Computed values

Compound & Space group & experiment & Functional & Result \\
\hline
monoclinic YIn3N4 & Cm & - & r2SCAN+rVV10 & density 6.31 g/cm³; energy above competing phases 89 meV/atom; cohesive energy 4.47 eV/atom \\
rhombohedral YIn2Se4 & R-3m & - & r2SCAN+rVV10 & density 5.16 g/cm³; energy above competing phases 112 meV/atom; cohesive energy 4.02 eV/atom; states at Fermi level 0.51 per eV per atom \\
rocksalt MgS & - & density = 2.68 g/cm³ (cubic, 298 K), cohesive energy = 4.04 eV per atom (with the zero-point energy taken out) & DFT-r2SCAN & density 2.66 g/cm³; energy above competing phases -842 meV/atom; cohesive energy 4.01 eV/atom \\
rhombohedral La4As3S & R-3m & - & r2SCAN+rVV10 & density 5.94 g/cm³; energy above competing phases 12 meV/atom; cohesive energy 5.65 eV/atom; states at Fermi level 0.26 per eV per atom \\
monoclinic MnNi5 & C2/m & - & DFT-r2SCAN & density 8.76 g/cm³; energy above competing phases 45 meV/atom; cohesive energy 4.51 eV/atom; states at Fermi level 0.79 per eV per atom \\
tetragonal AgGaSnTe4 & I-4 & - & r2SCAN+rVV10 & density 5.79 g/cm³; energy above competing phases 11 meV/atom; cohesive energy 3.04 eV/atom \\
pseudobrookite-type Al2TiO5 & - & density = 3.73 g/cm³ (298 K) & DFT-r2SCAN & density 3.72 g/cm³; energy above competing phases 23 meV/atom; cohesive energy 6.55 eV/atom \\
triclinic In24VSi11S36 & P1 & - & DFT-r2SCAN & density 3.68 g/cm³; energy above competing phases 98 meV/atom; cohesive energy 3.64 eV/atom \\